Simulation summary

r2SCAN+rVV10 predicts that LiTlNpCl6 (P-31c) has a formation energy from the elements of -2.0 eV/atom. r2SCAN gives CaPd5P2 (Immm) a formation energy from the elements of -0.7 eV/atom. r2SCAN predicts that Ca3Mg2Pd3 (P6_3/mcm) has a formation energy from the elements of -0.6 eV/atom. r2SCAN predicts that Ti4V2Ge3C3 (C2/c) has a formation energy from the elements of -0.8 eV/atom. r2SCAN gives Sc4GeSiN (Cmcm) a formation energy from the elements of -1.2 eV/atom. r2SCAN gives YFePdSi2 (I-4m2) a formation energy from the elements of -0.8 eV/atom. r2SCAN+U gives BaSrVF6 (P-31c) a formation energy from the elements of -3.7 eV/atom. r2SCAN predicts that Sc3CuN (Imma) has a formation energy from the elements of -1.0 eV/atom. r2SCAN predicts that TiMnGe (P-62m) has a formation energy from the elements of -0.6 eV/atom. r2SCAN predicts that Nb3GaC (Cmcm) has a formation energy from the elements of -0.6 eV/atom. r2SCAN gives Sr2MgPt3Ga4 (P-4m2) a formation energy from the elements of -0.8 eV/atom. r2SCAN gives CuInS2 (P3m1) a formation energy from the elements of -0.6 eV/atom. In the lab, CuInS2 (I-42d) shows a formation enthalpy of -221.7 kJ/mol, or -0.5744 eV/atom.